First-principles data

compound	symmetry	case	experimental value	functional	remark	result
Ru3Sc4Si	P4/mmm	neutral oxygen interstitial, 32 atoms per supercell	-	DFT (LDA)	-	D(E) averaged from about 0.4 eV below to about 0.4 eV above EF 0.519 states/eV per atom
HfN5Y4 (110)	I4/m	5.3 Å thick film	-	r2SCAN+SOC	doubtful: it includes the strain energy of another functional's geometry	E_surf 1.88 J/m²
Ta6WC7	C2/m	neutral W-on-Ta antisite (site 1 of 3), 56-atom cell	-	DFT (r2SCAN)	-	average outward movement of the atoms coordinating the defect site -0.005 angstrom; max. displacement of host atoms 0.144 angstrom
CoPt3	Pmmm	-	Co0.25Pt0.75 (Pm-3m): saturation moment per atom 0.7 μB	PBEsol+SOC	-	net spin moment 0.68 μ_B/atom
wurtzite-derived MoN4Zn3	-	carbon on the nitrogen site (site 2 of 3), substitution level 1/16	-	hybrid DFT (HSE06)	-	theoretical widest band gap in the vicinity of the Fermi level 1.889 eV; theoretical highest occupied to lowest unoccupied eigenvalue gap 1.022 eV; net spin magnetisation per cell 1 Bohr magnetons; maximum local spin moment 0.280 Bohr magnetons
Ti2V2GaS8	Imm2	(110) surface, 14.5 Å film	-	DFT (r2SCAN)	-	D(E) averaged from about 0.2 eV below to about 0.2 eV above EF 0.142 states/eV per atom; spin polarization P close to the Fermi level 74.83 %; maximum local spin moment 1.978 Bohr magnetons
Ti2Rh2Ni2GaAl	P-4m2	neutral Al-on-Ga antisite, 32-atom cell, from the pure elements	-	DFT-PBEsol	-	defect formation energy -0.40 eV
MgRhY2	P4/mmm	calcium on the magnesium site, substitution level 1/8	-	PET-OMat-S (machine-learned potential)	-	substitutional energy 0.79 eV
As3In8N3P2	Pm	sulfur on the phosphorus site (site 2 of 2), substitution level 1/4	-	DFT (LDA)	doubtful: it includes the strain energy of another functional's geometry	substitutional energy -1.33 eV
GaMnNiV	F-43m	-	-	DFT-PBEsol	-	D(E) averaged from about 0.4 eV below to about 0.4 eV above EF 0.997 states/eV per atom; E_mix (ref. VMn2Ga and VNi2Ga, both Fm-3m) 52.02 meV/atom
BaLi2Mg2Si2	R-3m	gallium on the lithium site, substitution level 1/14	-	DFT (r2SCAN)	-	D(E) averaged from about 0.4 eV below to about 0.4 eV above EF 0.117 states/eV per atom
MgO2Zn	Pmma	-	-	hybrid DFT (HSE06)	-	formation energy -2.11 eV per atom